Within HISS+SOC, a nanosheet of In2Ga2Se3Te is found to have a computed widest DOS gap near the Fermi level EF of 2.357 eV and a computed HOMO-LUMO gap of 2.357 eV.
Within DFT (PBEsol), substitutional lead on the indium site (Pb_In) in YSc3In2N6 (P-3m1, #164) (1/8 substitution) is found to have a computed widest DOS gap near the Fermi level EF of 0.765 eV and a computed HOMO-LUMO gap of 0.000 eV.
Within HSE06+D3(BJ), CdSn3Zn2O6 (Cm, #8) is found to have a computed widest DOS gap near the Fermi level EF of 2.440 eV and a computed HOMO-LUMO gap of 2.440 eV.
Substitutional nitrogen on the oxygen site (N_O) (3-fold site) in Sr2InSbO6 (C2/m, #12) (1/18 substitution) was studied in HSE06 hybrid DFT, where its computed widest DOS gap near the Fermi level EF equals 2.384 eV, its computed HOMO-LUMO gap equals 2.384 eV, its total magnetic moment per cell equals 1 μ_B and its highest spin moment of any atom equals 0.723 μ_B. As measured, Sr2InSbO6 (P21/c) has an optical gap of 4.0 eV (roughly, leaving aside a weak absorption at lower energies, at room temperature, by diffuse reflectance, on a powder).
Within DD-RSH-CAM, substitutional lead on the aluminum site (Pb_Al) (site 1 of 2) in montebrasite (LiHAlPO5) (1/4 substitution) is found to have a computed widest DOS gap near the Fermi level EF of 3.891 eV, a computed HOMO-LUMO gap of 3.210 eV, a total magnetic moment per cell of 1 μ_B and a highest spin moment of any atom of 0.281 μ_B.
Within rVV10, PdGeS3 (C2/m, #12) is found to have a computed widest DOS gap near the Fermi level EF of 0.985 eV and a computed HOMO-LUMO gap of 0.985 eV.
Ga2AlAs3 (Cc, #9) was studied in HSE06 hybrid DFT, where its computed widest DOS gap near the Fermi level EF equals 1.764 eV and its computed HOMO-LUMO gap equals 1.764 eV.
Substitutional sulfur on the selenium site (S_Se) (site 3 of 4) in AsSe2 (C2/m, #12) (1/24 substitution) was studied in DD-RSH-CAM, where its computed widest DOS gap near the Fermi level EF equals 0.867 eV and its computed HOMO-LUMO gap equals 0.867 eV.
Substitutional antimony on the arsenic site (Sb_As) (site 4 of 4) in In4GaPAs4 (Cm, #8) (25% Sb-doped) was studied in HSE06 hybrid DFT, where its computed widest DOS gap near the Fermi level EF equals 0.409 eV and its computed HOMO-LUMO gap equals 0.409 eV.
Within HSE06 hybrid DFT, substitutional hafnium on the tantalum site (Hf_Ta) in Ca2Ta2O7 (calcium pyrotantalate) (C2/m, #12) (1/6 substitution) is found to have a computed widest DOS gap near the Fermi level EF of 4.936 eV, a computed HOMO-LUMO gap of 1.221 eV, a total magnetic moment per cell of 1 μ_B and a highest spin moment of any atom of 0.473 μ_B.
Substitutional gallium on the boron site (Ga_B) in Al3B2As5 (I-4m2, #119) (1/10 substitution) was studied in r2SCAN meta-GGA, where its computed widest DOS gap near the Fermi level EF equals 0.976 eV and its computed HOMO-LUMO gap equals 0.976 eV.
In2Al2PAs3 (Amm2) was studied in optB86b-vdW, where its computed widest DOS gap near the Fermi level EF equals 0.817 eV and its computed HOMO-LUMO gap equals 0.817 eV.